Formula & Space group & Theory & Result & observed \\
\hline
Sb$_2$O$_3$ & Ama2 & DFT-PBE & calculated least direct gap 3.52 eV & Sb2O3 (Pccn): band gap = 3.32 eV (powder, UV-Vis diffuse reflectance) \\
CeMnGe & P4/nmm & DFT-r2SCAN & density 6.76 g/cm³; energy above competing phases -29 meV/atom; cohesive energy 4.34 eV/atom; states at Fermi level 0.44 per eV per atom & - \\
Ni$_7$O$_8$ & C2/m & PBE+U & formation energy -1.0 eV per atom & - \\
AlCr$_3$O$_6$ & C2 & r²SCAN+U & largest altermagnetic splitting 0.14 eV; lead of the best altermagnetic order over the best other 7.3 meV per magnetic atom & - \\
Mg$_2$BeH$_6$ & P-1 & DFT-r2SCAN & net magnetic moment 0.0 μB per atom & - \\
Ti$_5$S$_8$ & C2/m & DFT-PBE & net magnetic moment 0.0 μB per atom & - \\
RbAgMn$_3$Se$_4$ & P2 & r²SCAN+rVV10 & density 4.48 g/cm³; energy above competing phases 33 meV/atom; cohesive energy 3.70 eV/atom & - \\
Th2Se3S & P-62m & DFT-HSE06 & calculated least direct gap 0.79 eV & - \\
PrOs$_2$B$_2$ & Fddd & DFT-PBE & bulk modulus 194 GPa & - \\
CsBa$_2$NpO$_6$ & P2$_1$ & DFT-r2SCAN & formation energy -2.9 eV per atom & - \\
YbZrF6 & Fm-3m & r²SCAN, of the electrons alone & refractive index 2.341; birefringence 0.000 & - \\
NaPt$_3$SbTe$_5$ & Cm & DFT-r2SCAN & net magnetic moment 0.0 μB per atom & - \\